Simulation summary

1. mercury cadmium selenide (HgCd₃Se₄) [P4̄3m, No. 215]: r²SCAN+rVV10 shear modulus of elasticity 14 GPa, Young's modulus 38 GPa
2. barium osmium silicide (BaOsSi) [P4/nmm, No. 129]: PBEsol shear modulus of elasticity 19 GPa, Young's modulus 43 GPa
3. barium niobium oxide (BaNb₇O₉) [P4/mmm, No. 123]: PBEsol shear modulus of elasticity 131 GPa, Young's modulus 328 GPa
4. Zr-In-Bi compound Zr₁₀In₃Bi₃ [P6̄2m, No. 189]: r²SCAN+rVV10 shear modulus of elasticity 47 GPa, Young's modulus 124 GPa
5. smithsonite (ZnCO3) [R-3c]: r²SCAN+rVV10 shear modulus of elasticity 61 GPa, Young's modulus 160 GPa
6. ZnCoSi2O6 [C2/c]: r²SCAN+U shear modulus of elasticity 58 GPa, Young's modulus 147 GPa
7. La₂N₂S [C2/m, No. 12]: r²SCAN shear modulus of elasticity 57 GPa, Young's modulus 142 GPa
8. Li6MgSn2 [Pnnm]: r²SCAN shear modulus of elasticity 24 GPa, Young's modulus 58 GPa
9. YTeBr [Pmmn, No. 59]: r²SCAN+rVV10 shear modulus of elasticity 11 GPa, Young's modulus 29 GPa
10. Ta-Ru compound Ta₈Ru [R3̄, No. 148]: r²SCAN+rVV10 shear modulus of elasticity 69 GPa, Young's modulus 187 GPa
11. Mn₃OF₅ [C2/m, No. 12]: r²SCAN shear modulus of elasticity 34 GPa, Young's modulus 93 GPa
12. neptunium ruthenium silicide (NpRu₂Si₂) [I4/mmm, No. 139]: r²SCAN shear modulus of elasticity 86 GPa, Young's modulus 216 GPa
13. Sr-Al-Sn compound Sr₃Al₂Sn₂ [Immm, No. 71]: r²SCAN+rVV10 shear modulus of elasticity 29 GPa, Young's modulus 70 GPa
14. BaGaAlO4 [C2]: r²SCAN shear modulus of elasticity 39 GPa, Young's modulus 100 GPa
15. LaTiNbO6 [P3]: r²SCAN shear modulus of elasticity 55 GPa, Young's modulus 146 GPa
16. orthorhombic ε-Ga₂O₃: r²SCAN shear modulus of elasticity 76.9 GPa, Young's modulus 205 GPa [lab value: Ga2O3 (C2/m): shear modulus 79.9 GPa (single crystal, resonant ultrasound spectroscopy); Ga2O3 (Pna21): Young's modulus 256.1 GPa (film, (001) face, nanoindentation)]
17. Y4ZnS2 [Cmcm]: r²SCAN shear modulus of elasticity 38 GPa, Young's modulus 96 GPa
18. Gd₃SbO₃ [C2/m, No. 12]: r²SCAN shear modulus of elasticity 45 GPa, Young's modulus 118 GPa
19. calcium cadmium oxide (Ca₃CdO₄) [Cmmm, No. 65]: r²SCAN+rVV10 shear modulus of elasticity 73 GPa, Young's modulus 185 GPa
20. strontium bismuth oxide (Sr₆Bi₃O) [Cmc2₁, No. 36]: r²SCAN+rVV10 shear modulus of elasticity 11 GPa, Young's modulus 29 GPa
21. molybdenum nickel nitride (Mo₃Ni₂N) [P4₁32, No. 213]: r²SCAN shear modulus of elasticity 152 GPa, Young's modulus 390 GPa
22. gallium vanadium oxide (GaVO₄) [C2/m, No. 12]: r²SCAN+U shear modulus of elasticity 58 GPa, Young's modulus 155 GPa
23. Y₂GeTe₄ [C2/m, No. 12]: r²SCAN+rVV10 shear modulus of elasticity 22 GPa, Young's modulus 55 GPa
24. Zr2Cd3 [I4/mmm]: r²SCAN shear modulus of elasticity 44 GPa, Young's modulus 114 GPa
25. Th2Tl3 [P4/m]: r²SCAN shear modulus of elasticity 29 GPa, Young's modulus 77 GPa
26. orthorhombic Mo₃Lu₂O₁₂: r²SCAN shear modulus of elasticity 19 GPa, Young's modulus 48 GPa
27. V₅SiC₂ [Immm, No. 71]: r²SCAN shear modulus of elasticity 109 GPa, Young's modulus 284 GPa
28. cubic InSc₃: r²SCAN shear modulus of elasticity 44 GPa, Young's modulus 107 GPa
29. Zr₄CN [Imma, No. 74]: r²SCAN shear modulus of elasticity 54 GPa, Young's modulus 143 GPa
30. Ta-Ni compound Ta₆Ni₇ [R3̄m, No. 166]: r²SCAN+rVV10 shear modulus of elasticity 116 GPa, Young's modulus 298 GPa
31. Ga₄CdSb₄S [R3m, No. 160]: r²SCAN shear modulus of elasticity 31 GPa, Young's modulus 78 GPa
32. CdCuAgSiSe₄ [I4̄, No. 82]: r²SCAN shear modulus of elasticity 19 GPa, Young's modulus 52 GPa